Calculations on LaGaTe2 (space group P2_1/m) with r2SCAN meta-GGA yield an optical dielectric constant calculated with r2SCAN of 13.83.

With r2SCAN meta-GGA, we obtain for MgGa2SnN4 (space group Pc) an optical dielectric constant calculated with r2SCAN of 5.56.

When MgSiO3 (Pbca) is measured, the electronic permittivity is 2.69 (along b, 60 K, polarised infrared reflectance). With r2SCAN meta-GGA, we obtain for MgSiO3 post-perovskite an optical dielectric constant calculated with r2SCAN of 3.18.

Calculations on tetragonal Sr2MgWO6 with r2SCAN meta-GGA yield an optical dielectric constant calculated with r2SCAN of 4.03.

Calculations on Sn(SeO4)2 (space group C2/c) with r2SCAN meta-GGA yield an optical dielectric constant calculated with r2SCAN of 2.97.

With r2SCAN meta-GGA, we obtain for MgZn2BeO4 (space group I-42m) an optical dielectric constant calculated with r2SCAN of 3.50.

With r2SCAN meta-GGA, we obtain for PtIn6Ge2O9 (space group Fm-3m) an optical dielectric constant calculated with r2SCAN of 6.26.

Calculations on LuYO2(O2) (space group Cm) with r2SCAN meta-GGA yield an optical dielectric constant calculated with r2SCAN of 3.92.

Calculations on Ba2SrTeO6 (space group R-3) with r2SCAN meta-GGA yield an optical dielectric constant calculated with r2SCAN of 3.63.

With r2SCAN meta-GGA, we obtain for CsPbI3 (space group Pnma) an optical dielectric constant calculated with r2SCAN of 4.68.

With r2SCAN meta-GGA, we obtain for Rb2WO4 (space group C2/m) an optical dielectric constant calculated with r2SCAN of 2.54.

Calculations on LiSrSb (space group Pnma) with r2SCAN meta-GGA yield an optical dielectric constant calculated with r2SCAN of 8.51.

With r2SCAN meta-GGA, we obtain for AgIn2AsS2 (space group I-4m2) an optical dielectric constant calculated with r2SCAN of 9.19.

Calculations on BaGeTeO6 (space group P312) with r2SCAN meta-GGA yield an optical dielectric constant calculated with r2SCAN of 3.24.

Calculations on K2NdP5O15 (space group Cc) with r2SCAN meta-GGA yield an optical dielectric constant calculated with r2SCAN of 2.50.

Calculations on CaAl2Se4 (space group Cccm) with r2SCAN meta-GGA yield an optical dielectric constant calculated with r2SCAN of 5.38.

Calculations on Sr3Ga2As4 (space group C2/c) with r2SCAN meta-GGA yield an optical dielectric constant calculated with r2SCAN of 9.20.

Calculations on Ag2HgGeS4 (space group Pc) with r2SCAN meta-GGA yield an optical dielectric constant calculated with r2SCAN of 7.35.

Calculations on CuAu-I ordered InGaAs2 (space group P-4m2) with r2SCAN meta-GGA yield an optical dielectric constant calculated with r2SCAN of 12.61.

With r2SCAN meta-GGA, we obtain for Mg4Te3S (space group Pmm2) an optical dielectric constant calculated with r2SCAN of 4.78.

With r2SCAN meta-GGA, we obtain for NaPtGaO4 (space group Imma) an optical dielectric constant calculated with r2SCAN of 4.46.

Calculations on BaCu2S2 (space group Pnma) with r2SCAN meta-GGA yield an optical dielectric constant calculated with r2SCAN of 7.94.

With r2SCAN meta-GGA, we obtain for Zn2SiSe4 (space group I-42m) an optical dielectric constant calculated with r2SCAN of 6.12.

With r2SCAN meta-GGA, we obtain for NaLaZr2O6 (space group Imm2) an optical dielectric constant calculated with r2SCAN of 4.42.